First-principles data

crystal, symmetry, measured, functional, mean atomic volume [Å³ per atom]
MgSb₂, "Cmce, no. 64", -, DFT (r2SCAN), 28.7
ordered YTe₀.₅S₀.₅, "R3m, no. 160", -, MACE-MPA-0 (machine-learned potential), 25.3
Bi₃Sr₂, "Pnna, no. 52", volume 35.03 Å³/atom (diffraction), PET-MAD-S 1.6 (machine-learned potential), 35.8
CsKNiCl5, Imm2, -, DFT (PBEsol), 29.2
Sn₂CaS₅, "Pmmn, no. 59", -, r²SCAN+rVV10, 26.8
ordered AgTe₀.₅S₁.₅, "Cc, no. 9", volume 22.90 Å³/atom (diffraction), hybrid DFT (HSE06), 24.4
Nb₂GaInO₈, "P2, no. 3", -, SevenNet-0 (machine-learned potential), 11.9
ZrHfSeTe₃, "P1, no. 1", -, r²SCAN+D3(BJ), 29.7
BaAlInPo4, I222, -, DFT (PBEsol), 37.2
Cu₂Pt₆Ca₃Ba, "R3m, no. 160", -, SevenNet-0 (machine-learned potential), 19.3
MgMn2Zn3Se6, P-62m, -, DFT (PBEsol), 22.6
LaCuIn, P-62m, -, DFT (r2SCAN), 23.5
Au₂K₄PSb, "Amm2, no. 38", -, DFT (r2SCAN), 31.3
AlGaBP₃, "Imm2, no. 44", -, PET-OMAD-S (machine-learned potential), 17.1
SnIn₃Ag₂Cu₂Ni₄, "Imm2, no. 44", -, MACE-MPA-0 (machine-learned potential), 17.9
YRuSb2, P4/nmm, -, r²SCAN+SOC, 23.0